Ag3CuO4 (Fmmm); PBEsol; isotropic aggregate VP 4.543 km s⁻¹; polycrystalline shear wave velocity 1.344 km s⁻¹; θD^el 192.2 K
RhKSe2(11-20) (R3m), 9.6 Å film; HSE06; valence band maximum below the vacuum level 3.97 eV
Ge6SiC (Cm), (010) surface, 7.5 Å film; HSE06 (remark: doubtful: it includes the strain energy of another functional's geometry); surface energy per unit area 0.81 J/m^2
SnCo(10-10) (P63/mmc), 6.7 Å film; r2SCAN; mean distance to the closest neighbouring atom 2.462 Å; film thickness measured between the outermost atomic centers 4.984 Å; shortest interatomic contact 2.380 Å
GeRhTe3, neutral Rh monovacancy in a sheet, 30-atom cell; HSE06 (remark: doubtful: a missing or small moment may come from starting with too little spin, or none); workfunction 5.24 eV
D019 MoCo3 (P63/mmc), Nb substituting for Co, 1 in 18; HSE06; density of electronic states g(E) within roughly 0.4 eV on either side of the Fermi level 0.543 states/eV per atom; spin polarization near EF 11.46 %; net spin magnetization integrated over the cell 29.24 μB; largest atomic spin magnetic moment 1.974 μB
Au9PdPt2 (P4/mmm), Cu-on-Au substitution (site 2 of 4), 1 in 18; r2SCAN; ΔE_sub -0.17 eV
CuPt7 (Fm-3m), Re-on-Pt substitution (next to 12 Pt), 1 in 28; HSE06; density of electronic states g(E) within roughly 0.4 eV on either side of the Fermi level 0.716 states/eV per atom
TcV(110) (Pm-3m), 4.2 Å film; r²SCAN+SOC; surface energy per unit area 3.06 J/m^2
Rh5TiAs (P4/mmm), Ir-on-Rh substitution (11-fold site), 1 in 20; WC; density of electronic states g(E) within roughly 0.4 eV on either side of the Fermi level 0.826 states/eV per atom
B24AuSi7 (P1), far pair; r2SCAN; shortest Au–Au distance 3.806 Å
AgScSrTe3 (Cmcm); PBEsol; average volume per atom 27.9 Å^3/atom
Ru4MoHf5(110) (P4/mmm), 4.5 Å film; PBEsol; computed bandgap energy 0.00 eV
Pd3Au4Mn2 (C2/m); HSE03 (remark: not the ground state); magnetization M 1.04 μ_B/atom
Al5Cu2RuAgNi (Cm); HSE06; average volume per atom 14.5 Å^3/atom
InNi3(100) (I4/mmm), 5.7 Å film; r2SCAN; workfunction 4.64 eV
phi-In2Ag (I4/mcm), Ir-on-In substitution, 1 in 16; r2SCAN; ΔE_sub 0.58 eV
AgPd8Fe2(100) (C2/m), 6.6 Å film; HSE12; computed bandgap energy 0.00 eV
GaCd2NaO4 (I-42m), neutral O self-interstitial, 40-atom cell; evGW@r²SCAN; computed maximum gap around the Fermi energy 2.112 eV; computed gap between the highest occupied and lowest unoccupied levels 2.112 eV
Ge2SSe (P21/c), sheet, 2 layers; GW (G₀W₀@r²SCAN); computed bandgap energy 2.03 eV; vs lab value: bulk Ge2SSe (alloy, Pnma): band gap = 1.28 eV (optical absorption)
gamma2-Al8Cr5, Ga-on-Al substitution (next to 9 Al and 3 Cr), 1 in 16; PBEsol; density of electronic states g(E) within roughly 0.4 eV on either side of the Fermi level 0.856 states/eV per atom; spin polarization near EF -1.37 %; net spin magnetization integrated over the cell 4.514 μB; largest atomic spin magnetic moment 0.835 μB
Na3CrO4 (I-42m); r²SCAN+rVV10; magnetization M 0.12 μ_B/atom
MgCd5STe5 (P3m1), neutral S-on-Te antisite (site 3 of 5), 36-atom cell, from the pure elements; r²SCAN+D3(BJ)-ATM; formation energy -0.53 eV
AlPd3(101) (I4/mcm), 8.9 Å film; r2SCAN; workfunction 4.78 eV
Li8AuCu (I41/a); PBEsol; formation energy per atom -0.13 eV atom⁻¹
AlZr2C (R-3m), neutral Al monovacancy, 28-atom cell, from the pure elements; HSE06 (remark: doubtful: it includes the strain energy of another functional's geometry); formation energy 2.21 eV
GaIn3SbP2As (Cm); MACE-MPA-0+D3(BJ) (machine-learned potential); B0 61 GPa
PuSrO4(11-20) (R-3m), 5.8 Å film; r2SCAN; magnetization M 0.33 μ_B/atom
ZnRuBaP (P4/nmm); BEEF-vdW (remark: doubtful: it includes the strain energy of another functional's geometry); formation energy per atom -0.65 eV atom⁻¹
Al4NiY2Si2 (I4/mmm), neutral Y monovacancy, 36-atom cell, from the pure elements; PBEsol (remark: doubtful: it relaxed to a cell whose proportions differ from the given one's by over 8%); formation energy 3.18 eV
Sn2Pt(100) (P21/c), 12.1 Å film; PBEsol; surface energy per unit area 0.91 J/m^2
Pb2MgS2Se (P-3m1); PBEsol; average volume per atom 23.8 Å^3/atom